Crystal  Space group  System  Theory  Volume per atom [Å³ per atom]  measured
CsCl-type AgCd  -  uniaxial strain ε = +1.2% along [111]  PET-OMAD-S (machine-learned potential)  18.2  unstrained AgCd (Pm-3m): volume 18.46 Å³/atom (diffraction)
tetragonal B$_2$NAs  P$\bar{4}$m2, #115  (100) biaxial strain, ε = -1%  GFN1-xTB (tight binding)  9.4  -
tetragonal LaNi$_2$P$_2$  I4/mmm, #139  -  PET-OMAD-S (machine-learned potential)  14.9  volume 15.47 Å³/atom (diffraction)
B1 strontium sulfide  -  -  PBE  28.0  volume 27.26 Å³/atom (diffraction)
beta1-NiZn  P4/mmm, #123  -  PBEsol  11.5  volume 12.19 Å³/atom (diffraction)
YGaN2  P-4m2  at 5 GPa  r²SCAN  14.2  -
tetragonal LiBeSb  P4/nmm, #129  -  PBEsol  17.6  LiBeSb (P63mc): volume 16.78 Å³/atom (diffraction)
rocksalt hafnium carbide  Fm$\bar{3}$m, #225  8 GPa  PBEsol  11.9  -
fluorite-type SrCl2  Fm-3m  -  PW91  29.0  volume 28.30 Å³/atom (diffraction)
tetragonal HfZrTi$_2$N$_4$  P4mm, #99  -  SevenNet-0 (machine-learned potential)  10.9  -
B2 IrAl  Pm$\bar{3}$m, #221  (001) biaxial strain, ε = -0.5%  PBE  13.7  -
cubic KI (potassium iodide)  Fm$\bar{3}$m, #225  2 GPa  RPBE  43.2  KI (Fm-3m) at ambient pressure: volume 44.09 Å³/atom (diffraction)
Ge (germanium)  -  -  PBE  24.0  volume 22.63 Å³/atom (298 K, diffraction)
tetragonal Ti$_2$Ag  I4/mmm, #139  (001) biaxial strain, ε = +1.5%  PBE  17.5  -
fcc calcium  Fm$\bar{3}$m, #225  -  PBEsol  40.6  volume 43.34 Å³/atom (diffraction)
trigonal CaZn$_2$Sb$_2$  P$\bar{3}$m1, #164  -  PBEsol  24.8  volume 25.50 Å³/atom (diffraction)
sulvanite-type Cu$_3$NbTe$_4$  -  -  PET-OMAD-S (machine-learned potential)  25.3  -
CsCl-type LaIn  Pm$\bar{3}$m, #221  -  PBEsol  29.5  -
TaSiC2  P-4m2  -  MACE-MPA-0 (machine-learned potential)  12.1  -
VMoN2  Pmm2  -  r²SCAN  9.3  -
Ga2AlN3  I-4m2  +0.5% biaxial strain in the (001) plane  PBEsol  11.1  -
zincblende aluminum phosphide  -  -  GFN1-xTB (tight binding)  21.5  -
tetragonal TiSi$_3$C$_4$  P$\bar{4}$m2, #115  (001) biaxial strain, ε = -1%  PBE  11.1  -
β-Si3N4  P63/m  started as P63/m  non-SCC DFTB (tight binding)  10.5  volume 10.39 Å³/atom (150 K, diffraction)